Computed values

C₁₀H₂₀CdN₁₀O₁₀ (P1̄)
functional: r2SCAN with spin–orbit coupling
spin splitting ΔEVB: 0.00 meV
valence-band spin-splitting coefficient α: 0.00 eV Å
conduction-band spin splitting: 0.00 meV
coefficient α of the linear-in-k spin splitting in the conduction band: 0.00 eV Å

CaIrO3 (R-3c)
functional: DFT-r2SCAN
volume: 11.5 Å3/atom
lab value: CaIrO3 (Cmcm): volume 11.30 Å³/atom (100 K, diffraction)

Na6HgCl8 (Fm-3m)
functional: DFT-r2SCAN
VB1–VB2 splitting: 0.00 eV

C₁₂H₂₄Ca₂CoN₆O₂₄ (P1̄)
functional: r2SCAN+U+rVV10
volume: 9.4 Å3/atom

GaAuY (C2/m)
functional: DFT-r2SCAN
interband imaginary permittivity ε″ at 0.5 eV: 24
interband imaginary permittivity ε″ at 0.75 eV: 37
interband imaginary permittivity ε″ at 1 eV: 37
interband imaginary permittivity ε″ at 1.25 eV: 27
interband imaginary permittivity ε″ at 1.5 eV: 24
interband imaginary permittivity ε″ at 2 eV: 15

YBi3Te6 (P21/m)
functional: r2SCAN+rVV10 shifted to the HSE06 gap
refractive index at 55° from [001] at a wavelength of 589 nm: 5.10
refractive index for 589 nm light polarised parallel to the b-axis: 5.23
refractive index at 589 nm in a direction 35° from the a axis: 6.28

Te3Se (Im-3m)
functional: r2SCAN+rVV10
shear modulus: 8.6 GPa
Young's modulus E: 24.7 GPa
ν: 0.43
theoretical density: 6.53 g cm⁻³
modulus of hydrostatic compression: 62.0 GPa
universal anisotropic index: 13

Rh₂La₃Ge₃ (Cmcm)
functional: DFT-r2SCAN
E_form: -0.93 eV per atom

Pd6CuIn5 (Immm)
functional: DFT-r2SCAN
Bader partial charge averaged over Pd sites: -0.57 e
Bader partial charge averaged over Cu sites: 0.19 e
Bader partial charge averaged over In sites: 0.65 e

AcCm₃N₄ (Amm2)
functional: DFT-r2SCAN
dNN(Cm–N): 2.32 Å
NN Ac–N separation: 2.61 Å

Al2SeO6 (Pnnm)
functional: DFT-r2SCAN
VB1–VB2 splitting: 0.41 eV

Li2YTl (Fm-3m)
functional: DFT-r2SCAN
Y 4d electron count per atom (filled states): 2.2
Y 4d-band center vs. EF (occupied states): -1.59 eV
Tl 6s electron count per atom (filled states): 1.3
Tl 6s-band center vs. EF (occupied states): -7.03 eV
Tl 6p electron count per atom (filled states): 3.1
Tl 6p-band center vs. EF (occupied states): -1.71 eV

Co₂LiO₄ (C2/c)
functional: r2SCAN+U
shear modulus: 81.1 GPa
Young's modulus E: 209 GPa
ν: 0.29
theoretical density: 4.96 g cm⁻³
modulus of hydrostatic compression: 162 GPa
universal anisotropic index: 0.32

SrMgAl4 (P6/mmm)
functional: DFT-r2SCAN
ρλ along the worst axis: 19.2 ×10⁻¹⁶ Ω m²

AgCu₃Sr₂P₄ (P4̄m2)
functional: DFT-r2SCAN
strontium electric field gradient (Vzz): 1.43 ×10²¹ V/m²
EFG asymmetry parameter η at the Sr site: 0.02
absolute value of the nuclear quadrupole coupling constant of strontium: 10.5 MHz
highest Sr NQR frequency: 1.76 MHz
silver electric field gradient (Vzz): 0.67 ×10²¹ V/m²
EFG asymmetry parameter η at the Ag site: 0.00

La₂NI₃ (C2/m)
functional: r2SCAN+rVV10
nitrogen electric field gradient (Vzz): 1.93 ×10²¹ V/m²
EFG asymmetry parameter η at the N site: 0.23
absolute value of the nuclear quadrupole coupling constant of nitrogen: 0.954 MHz
highest N NQR frequency: 0.772 MHz

Ni₉CoV₂ (P4/mmm)
functional: DFT-r2SCAN
Fermi-level density of states: 0.41 per eV per atom

Zr2V3Si (P63/mmc)
functional: DFT-r2SCAN
average on-site plus induced spin moment μs per V: 1.29 μ_B

MnCuTe₂ (P4̄m2)
functional: r2SCAN+rVV10
magnetisation μ0M: 0.43 T
Fermi-level spin polarization: 100 %

PaHSeCl (R3m)
functional: r2SCAN+rVV10
chlorine electric field gradient (Vzz): -0.51 ×10²¹ V/m²
EFG asymmetry parameter η at the Cl site: 0.00
absolute value of the nuclear quadrupole coupling constant of chlorine: 1.00 MHz
highest Cl NQR frequency: 0.501 MHz

IrFeNb₆ (Pm3̄)
functional: DFT-r2SCAN
Bader partial charge averaged over Nb sites: 0.52 e
Bader partial charge averaged over Fe sites: -0.89 e
Bader partial charge averaged over Ir sites: -2.25 e

vacancy-ordered double perovskite ZrCs₂Cl₆
functional: DFT-HSE06
calculated minimum direct energy gap: 4.96 eV
bandgap calculated with spin–orbit coupling (SOC): 4.93 eV
lab value: ZrCs2Cl6 (Fm-3m): optical gap 4.77 eV (nanostructure, UV-visible absorption onset)

IrNi₂Sc₄ (R3̄m)
functional: DFT-r2SCAN
unscreened intraband plasma energy: 3.46 eV
minimum unscreened ħω_p over polarizations: 3.29 eV
lowest-energy plasmon: 12.93 eV
−Re(ε)/Im(ε) at a wavelength of 633 nm: 0.04
solar-weighted absorptance of an optically thick sample: 46 %
VLT (10 nm film): 35 %

CoCaSi₂ (P2₁/m)
functional: DFT-r2SCAN
bulk modulus K: 111 GPa

Ag₆MnMg₅ (Immm)
functional: DFT-r2SCAN
average atomic basin volume of magnesium from Bader analysis: 6.2 Å³
average atomic basin volume of manganese from Bader analysis: 14.5 Å³
average atomic basin volume of silver from Bader analysis: 28.0 Å³

AlInScY (P4mm)
functional: DFT-r2SCAN
absolute value of the nuclear quadrupole coupling constant of aluminum: 0.257 MHz
highest Al NQR frequency: 0.077 MHz

Al₂Cu₇Ca₃ (R3̄m)
functional: DFT-r2SCAN
spectral reflectance R(λ) at 450 nm: 58 %
spectral reflectance R(λ) at 550 nm: 68 %
spectral reflectance R(λ) at 633 nm: 68 %
spectral reflectance R(λ) at 650 nm: 71 %

Y4AsPS2 (P2/m)
functional: DFT-r2SCAN
Fermi-level density of states: 0.32 per eV per atom

La₈P₃S₅ (R3̄m)
functional: r2SCAN+rVV10
NN La–P separation: 2.94 Å
NN La–S separation: 2.97 Å

CdKRb₂H₅ (I4/mcm)
functional: DFT-r2SCAN
Rb 4p electron count per atom (filled states): 6.0
centre of gravity of the occupied Rb 4p states with respect to the top of the valence band: -10.55 eV
K 3p electron count per atom (filled states): 6.0
centre of gravity of the occupied K 3p states with respect to the top of the valence band: -13.76 eV
Cd 4d electron count per atom (filled states): 10
centre of gravity of the occupied Cd 4d states with respect to the top of the valence band: -7.45 eV

BiNi₂ZrSc₄ (I4/mcm)
functional: DFT-r2SCAN
Bader partial charge averaged over Sc sites: 1.32 e
Bader partial charge averaged over Zr sites: 0.93 e
Bader partial charge averaged over Ni sites: -2.09 e
Bader partial charge averaged over Bi sites: -2.03 e

SnGa₂Ag₆ (C2/c)
functional: DFT-r2SCAN
Bader partial charge averaged over Ag sites: -0.11 e
Bader partial charge averaged over Ga sites: 0.26 e
Bader partial charge averaged over Sn sites: 0.14 e